{"compound": "AlV2C", "space_group": "R3m, no. 160", "method": "BEEF-vdW", "V/N [A^3/atom]": 12.0}
{"compound": "IrFeSi2", "space_group": "P4/mmm, no. 123", "method": "MACE-MPA-0 (machine-learned potential)", "remark": "doubtful: it relaxed to a cell whose proportions differ from the given one's by over 8%", "V/N [A^3/atom]": 12.0}
{"compound": "AgF", "space_group": "P6_3/mmc, no. 194", "system": "biaxial ε_∥ = -1.2%, (0001) plane", "method": "r2SCAN", "V/N [A^3/atom]": 14.0, "measured": "unstrained AgF (Fm-3m): volume = 14.89 Å³/atom (diffraction)"}
{"compound": "InSr2O4", "space_group": "I4/mmm, no. 139", "method": "HSE06", "V/N [A^3/atom]": 15.3}
{"compound": "In4Cu", "space_group": "Pm-3m, no. 221", "method": "PET-OMat-S (machine-learned potential)", "V/N [A^3/atom]": 27.2}
{"compound": "ordered In0.5Ga0.25Al0.25N", "space_group": "R3m, no. 160", "method": "r2SCAN+SOC", "V/N [A^3/atom]": 13.2}
{"compound": "AgCs2Cl", "space_group": "P4/mmm, no. 123", "method": "SevenNet-l3i5 (machine-learned potential)", "V/N [A^3/atom]": 41.5}
{"compound": "defect chalcopyrite CdIn2Te4", "space_group": "I-4", "method": "r2SCAN", "V/N [A^3/atom]": 36.4, "measured": "volume = 34.10 Å³/atom (diffraction)"}
{"compound": "InCu2", "space_group": "Cmcm, no. 63", "system": "at 8 GPa", "method": "MS-B86bl", "V/N [A^3/atom]": 13.9}
{"compound": "PbZnSeTe", "space_group": "R3m", "method": "SevenNet-l3i5+D3(BJ) (machine-learned potential)", "V/N [A^3/atom]": 33.2}
{"compound": "Al3Ni2Ta", "space_group": "P4/mmm, no. 123", "method": "r2SCAN", "V/N [A^3/atom]": 13.3}
{"compound": "AgRhMo2", "space_group": "Pmmm, no. 47", "method": "r2SCAN", "V/N [A^3/atom]": 15.3}
{"compound": "ordered CuGaTe1.5S0.5", "space_group": "C2, no. 5", "method": "PET-MAD-S 1.6 (machine-learned potential)", "V/N [A^3/atom]": 25.0}
{"compound": "ZnMg2Si", "space_group": "Amm2, no. 38", "method": "PBEsol", "V/N [A^3/atom]": 18.5}
{"compound": "AlZn3", "space_group": "Pm-3m, no. 221", "method": "r2SCAN+SOC", "V/N [A^3/atom]": 14.9}
{"compound": "Co5Mo", "space_group": "P-62m, no. 189", "method": "r2SCAN", "remark": "doubtful", "V/N [A^3/atom]": 11.3}
{"compound": "Tl4H4TeSe3", "space_group": "P1, no. 1", "method": "r2SCAN+D3(BJ)", "V/N [A^3/atom]": 26.8}
{"compound": "CoAuBi3", "space_group": "P21/m", "system": "-1% biaxial strain in the (001) plane", "method": "PET-OMat-S (machine-learned potential)", "V/N [A^3/atom]": 25.2}
{"compound": "TiTaSi4", "space_group": "F222, no. 22", "method": "SCAN+rVV10", "V/N [A^3/atom]": 14.1}
{"compound": "AuAg2Na3C6", "space_group": "C2/m, no. 12", "method": "B3LYP", "V/N [A^3/atom]": 19.6}
{"compound": "VTiC2", "space_group": "P6_3/mmc, no. 194", "method": "PBEsol", "V/N [A^3/atom]": 9.3}
{"compound": "NaMgAs", "space_group": "P-6m2", "method": "PBEsol+D3(BJ)", "V/N [A^3/atom]": 24.0, "measured": "NaMgAs (P4/nmm): volume = 23.26 Å³/atom (diffraction)"}
{"compound": "Si4C3Ge", "space_group": "P-43m", "system": "-0.5% biaxial strain in the (001) plane", "method": "r2SCAN", "V/N [A^3/atom]": 12.6}
{"compound": "ordered Sn0.5Si0.5O2", "space_group": "Cmmm, no. 65", "system": "biaxial ε_∥ = +2%, (010) plane", "method": "MACE-MPA-0 (machine-learned potential)", "V/N [A^3/atom]": 10.6}